Computed values

At the r2SCAN level, AgIn in Pm-3m, no. 221 shows a mass per unit volume of 8.923 g/cm3, a mean distance to the closest neighbouring atom of 2.997 angstrom, a unit-cell parameter a of 3.461 angstrom and a shortest interatomic distance involving Ag of 2.997 angstrom.

According to rVV10, 2H-tungsten diselenide in P63/mmc, no. 194 has a mass per unit volume of 8.791 g/cm3, a mean distance to the closest neighbouring atom of 2.580 angstrom, a unit-cell parameter a of 3.360 angstrom, a cell length c of 13.21 angstrom and an average W-site bond length (6 nearest neighbors) of 2.580 angstrom. Measurements on it find a density of 9.4 g/cm³ (2H) and a = 3.282, c = 12.937 Å (2H).

At the PBE+D3(BJ) level, NbSTe in P63mc, no. 186 shows a mass per unit volume of 6.307 g/cm3, a mean distance to the closest neighbouring atom of 2.573 angstrom, a unit-cell parameter a of 3.462 angstrom, a cell length c of 12.81 angstrom and an average Nb-site bond length (6 nearest neighbors) of 2.631 angstrom.

According to LDA, Au2InAs in Pmn21, no. 31 has a mass per unit volume of 12.49 g/cm3, a mean distance to the closest neighbouring atom of 2.666 angstrom, a unit-cell parameter a of 3.816 angstrom, a lattice constant b of 6.751 angstrom, a cell length c of 6.024 angstrom and an average Au-site bond length (9 nearest neighbors) of 2.856 angstrom.

According to PBE, Li5TaS5 in C2/m, no. 12 has a mass per unit volume of 3.097 g/cm3, a mean distance to the closest neighbouring atom of 2.439 angstrom, a unit-cell parameter a of 12.08 angstrom, a lattice constant b of 4.891 angstrom, a cell length c of 7.208 angstrom and a lattice parameter β (conventional cell) of 108.8 °.

According to LDA, ordered GaP0.5As0.5 in P3m1, no. 156 has a mass per unit volume of 4.908 g/cm3, a mean distance to the closest neighbouring atom of 2.361 angstrom, a unit-cell parameter a of 3.887 angstrom, a cell length c of 19.04 angstrom and an average Ga-site bond length (4 nearest neighbors) of 2.380 angstrom.

According to rev-vdW-DF2, WSn2Se6 in C2/m has a mass per unit volume of 6.699 g/cm3, a mean distance to the closest neighbouring atom of 2.617 angstrom, a unit-cell parameter a of 13.37 angstrom, a lattice constant b of 3.703 angstrom, a cell length c of 9.103 angstrom and a lattice parameter β (conventional cell) of 99.96 °.

At the PBEsol level, ordered KCuCl1.5Br1.5 in Cm, no. 8 shows a mass per unit volume of 3.690 g/cm3, a mean distance to the closest neighbouring atom of 2.517 angstrom, a unit-cell parameter a of 11.80 angstrom, a lattice constant b of 6.758 angstrom, a cell length c of 6.245 angstrom and a lattice parameter β (conventional cell) of 94.70 °.

At the PBEsol level, PdPtSbPb in P3m1 shows a mass per unit volume of 12.49 g/cm3, a mean distance to the closest neighbouring atom of 2.737 angstrom, a unit-cell parameter a of 4.179 angstrom, a cell length c of 5.543 angstrom and an average Pb-site bond length (6 nearest neighbors) of 2.798 angstrom.

According to PBE, Sr2TeCl2 in Ibam, no. 72 has a mass per unit volume of 3.051 g/cm3, a mean distance to the closest neighbouring atom of 2.972 angstrom, a unit-cell parameter a of 8.031 angstrom, a lattice constant b of 10.66 angstrom, a cell length c of 9.505 angstrom and an average Te-site bond length (4 nearest neighbors) of 3.233 angstrom.

According to PBEsol, cubic cadmium telluride has a mass per unit volume of 5.824 g/cm3, a mean distance to the closest neighbouring atom of 2.812 angstrom, a unit-cell parameter a of 6.493 angstrom and a shortest interatomic distance involving Cd of 2.812 angstrom. Measurements on CdTe (F-43m) find a density of 5.85 g/cm³ (polycrystal, hot-pressed) and a = 6.477 Å.

According to PBEsol, InGe in F-43m, no. 216 has a mass per unit volume of 5.439 g/cm3, a mean distance to the closest neighbouring atom of 2.649 angstrom, a unit-cell parameter a of 6.117 angstrom and an average In-site bond length (4 nearest neighbors) of 2.649 angstrom.

According to PBE, CsHf2P2 in I4/mmm has a mass per unit volume of 6.088 g/cm3, a mean distance to the closest neighbouring atom of 2.867 angstrom, a unit-cell parameter a of 4.447 angstrom, a cell length c of 15.22 angstrom and an average Hf-site bond length (4 nearest neighbors) of 2.580 angstrom.

At the PBEsol level, ZrHf2NbN4 in Cmmm, no. 65 shows a mass per unit volume of 11.02 g/cm3, a mean distance to the closest neighbouring atom of 2.236 angstrom, a unit-cell parameter a of 6.326 angstrom, a lattice constant b of 8.969 angstrom, a cell length c of 3.173 angstrom and an average Hf-site bond length (6 nearest neighbors) of 2.241 angstrom.

According to PBEsol, L10 NiFe in P4/mmm (started as Cmmm) has a mass per unit volume of 8.848 g/cm3, a mean distance to the closest neighbouring atom of 2.466 angstrom, a unit-cell parameter a of 2.466 angstrom, a cell length c of 3.534 angstrom and a shortest interatomic distance involving Ni of 2.466 angstrom. In experiments on it, a = 2.533, c = 3.582 Å (tetrataenite, tetraauricupride type, primitive tetragonal cell, Z=1). In experiments on NiFe (tetrataenite, P4/mmm), the density is 8.28 g/cm³.

At the PBEsol level, Pb3Zr2S7 in I4/mmm, no. 139 shows a mass per unit volume of 5.814 g/cm3, a mean distance to the closest neighbouring atom of 2.600 angstrom, a unit-cell parameter a of 4.944 angstrom, a cell length c of 24.04 angstrom and an average first-shell bond length around the S site of 2.483 angstrom.

According to PBE, indium in P63/mmc, no. 194 has a mass per unit volume of 6.920 g/cm3, a mean distance to the closest neighbouring atom of 3.388 angstrom, a unit-cell parameter a of 3.392 angstrom, a cell length c of 11.06 angstrom and a shortest interatomic distance involving In of 3.388 angstrom. As measured, In (distorted fcc, I4/mmm) has a density of 7.3 g/cm³.

At the PBEsol level, HfNb2Mo3N6 in P-6m2, no. 187 (P-6m2 order with 17% unlike pairs) shows a mass per unit volume of 9.917 g/cm3, a mean distance to the closest neighbouring atom of 2.159 angstrom, a unit-cell parameter a of 2.951 angstrom and a cell length c of 32.69 angstrom.

At the PBEsol level, Mg3SSe2 in Imm2, no. 44 shows a mass per unit volume of 2.925 g/cm3, a mean distance to the closest neighbouring atom of 2.490 angstrom, a unit-cell parameter a of 4.130 angstrom, a lattice constant b of 12.39 angstrom, a cell length c of 5.832 angstrom and an average Mg-site bond length (4 nearest neighbors) of 2.529 angstrom.

At the r2SCAN+D3(BJ) level, Al2TeSe in P63mc shows a mass per unit volume of 3.861 g/cm3, a mean distance to the closest neighbouring atom of 2.544 angstrom, a unit-cell parameter a of 3.911 angstrom, a cell length c of 16.92 angstrom and an average Al-site bond length (4 nearest neighbors) of 2.560 angstrom.

According to PBEsol, ordered Si0.5Sn0.5 in P-3m1, no. 164 has a mass per unit volume of 4.605 g/cm3, a mean distance to the closest neighbouring atom of 2.533 angstrom, a unit-cell parameter a of 4.150 angstrom, a cell length c of 7.099 angstrom and an average Sn-site bond length (4 nearest neighbors) of 2.691 angstrom.

According to PBE, cubic SrNbO3 (-1% uniaxial strain along [110]) has a mass per unit volume of 5.677 g/cm3, a mean distance to the closest neighbouring atom of 2.192 angstrom, a shortest bond length from Sr to its first coordination sphere of 2.844 angstrom, a first-shell Sr bond distance (max.) of 2.888 angstrom and an average Poisson strain of 0.336 %.

At the r2SCAN level, TiNb3Si2C6 in P3m1, no. 156 shows a mass per unit volume of 4.934 g/cm3, a mean distance to the closest neighbouring atom of 1.988 angstrom, a unit-cell parameter a of 3.271 angstrom, a cell length c of 16.52 angstrom and an average Ti-site bond length (4 nearest neighbors) of 2.036 angstrom.

At the PBEsol level, C3Si3N8 in R-3m, no. 166 shows a mass per unit volume of 4.074 g/cm3, a mean distance to the closest neighbouring atom of 1.619 angstrom, a unit-cell parameter a of 5.137 angstrom, a cell length c of 12.43 angstrom and an average first-shell bond length around the C site of 1.656 angstrom.

At the PBEsol level, BaBeS2 in P3m1 shows a mass per unit volume of 3.478 g/cm3, a mean distance to the closest neighbouring atom of 2.329 angstrom, a unit-cell parameter a of 3.965 angstrom, a cell length c of 7.378 angstrom and an average first-shell bond length around the S site of 2.288 angstrom.

According to PBE, tantalum monocarbide in P63/mmc, no. 194 has a mass per unit volume of 12.14 g/cm3, a mean distance to the closest neighbouring atom of 2.142 angstrom, a unit-cell parameter a of 3.711 angstrom, a cell length c of 4.429 angstrom and an average Ta-site bond length (4 nearest neighbors) of 2.160 angstrom. In the lab, TaC (cubic, Fm-3m) shows a density of 14.5 g/cm³ (293 K).

At the PBEsol level, PtAg3Sn4 in P2/m, no. 10 shows a mass per unit volume of 9.491 g/cm3, a mean distance to the closest neighbouring atom of 2.753 angstrom, a unit-cell parameter a of 5.557 angstrom, a lattice constant b of 4.253 angstrom, a cell length c of 7.356 angstrom and a lattice parameter β (conventional cell) of 90.07 °.

At the PBE level, cubic perovskite barium titanium oxide shows a mass per unit volume of 5.929 g/cm3, a mean distance to the closest neighbouring atom of 2.180 angstrom, a unit-cell parameter a of 4.027 angstrom and an average Ba-site bond length (12 nearest neighbors) of 2.848 angstrom. Experiment gives it a density of 6.02 g/cm³ (cubic) and a = 3.98 Å (E2_1 (perovskite type)).

At the PBEsol level, Ge3ZrO8 in I-42m, no. 121 shows a mass per unit volume of 6.027 g/cm3, a mean distance to the closest neighbouring atom of 1.834 angstrom, a unit-cell parameter a of 4.704 angstrom, a cell length c of 10.89 angstrom and an average Ge-site bond length (4 nearest neighbors) of 1.829 angstrom.

At the PBEsol level, Sr3CoFe2O6 in P4/mmm, no. 123 shows a mass per unit volume of 5.768 g/cm3, a mean distance to the closest neighbouring atom of 2.078 angstrom, a unit-cell parameter a of 3.826 angstrom, a cell length c of 10.41 angstrom and an average Co-site bond length (4 nearest neighbors) of 1.913 angstrom.

According to r2SCAN, ordered NaTa0.5Nb0.5O3 in Fm-3m, no. 225 (+1% uniaxial strain along [110]) has a mass per unit volume of 5.589 g/cm3, a mean distance to the closest neighbouring atom of 2.135 angstrom, a shortest bond length from Nb to its first coordination sphere of 1.971 angstrom, a first-shell Nb bond distance (max.) of 1.978 angstrom and an average Poisson strain of -0.295 %.

According to rev-vdW-DF2, PbSiCSn in R3m has a mass per unit volume of 7.240 g/cm3, a mean distance to the closest neighbouring atom of 2.242 angstrom, a unit-cell parameter a of 3.308 angstrom, a cell length c of 53.14 angstrom and an average first-shell bond length around the Pb site of 3.170 angstrom.